{"formula": "Ba₂BiSbZn", "sg": "Ima2", "case": "+1.2% biaxial strain in the (100) plane", "xc": "PET-OMat-S (machine-learned potential)", "atomic volume [Å³ per atom]": 38.6}
{"formula": "Nb₃Sb", "sg": "Pm-3n", "case": "-2% biaxial strain in the (111) plane", "xc": "r2SCAN", "a [Å]": 5.246, "ρ [g/cm^3]": 9.224, "⟨dNN⟩ [Å]": 2.696, "minimum distance from Nb to its nearest neighbors [Å]": 2.623, "maximum first-shell Nb–neighbour separation r_max [Å]": 3.295, "lattice strain perpendicular to the (111) planes [%]": 1.950, "measured": "unstrained Nb3Sb (A15, Pm-3n): a = 5.262 Å; unstrained Nb3Sb (β-W, Pm-3n): density = 9.126 g/cm³"}
{"formula": "MoO₈Sr₂W", "sg": "I-4", "xc": "PET-MAD-S 1.6 (machine-learned potential)", "lowest q = 0 optical phonon frequency ν_opt (minus sign if imaginary) [1/cm]": 84.54}
{"formula": "CsFe2Pb9", "sg": "P6/mmm", "xc": "PBE", "atomic volume [Å³ per atom]": 31.4}
{"formula": "CoNi2Cu", "sg": "P4mm", "case": "-1% biaxial strain in the (001) plane", "xc": "MACE-MPA-0 (machine-learned potential)", "atomic volume [Å³ per atom]": 11.1}
{"formula": "chalcopyrite As₂CdSi", "sg": "I-42d", "xc": "mBJ", "effective mass of electrons [m0]": 0.11}
{"formula": "GeSc2Se2Te2", "sg": "I-4m2", "case": "-1.6% biaxial strain in the (001) plane", "xc": "r2SCAN", "lattice strain perpendicular to the (001) planes [%]": 0.371}
{"formula": "NaCl-type OSr", "case": "at 20 GPa", "xc": "SevenNet-0+D3(BJ) (machine-learned potential)", "atomic volume [Å³ per atom]": 14.5, "measured": "OSr (Fm-3m) at ambient pressure: volume = 17.01 Å³/atom (diffraction)"}
{"formula": "SnSSe", "case": "sheet, on the lattice of MoSSe", "xc": "HSEsol", "computed energy band gap [eV]": 0.00}
{"formula": "AgLaO₂", "sg": "R-3m", "xc": "PBE", "computed energy band gap [eV]": 3.05}
{"formula": "B₄NbZr", "sg": "P6/mmm", "xc": "LAK", "formation enthalpy [eV/atom]": -0.86}
{"formula": "ZrSi2O6", "sg": "C222", "case": "on the lattice of GeSi2O6", "xc": "PBEsol", "harmonic average of the effective mass of holes over crystal directions [m0]": 2.391}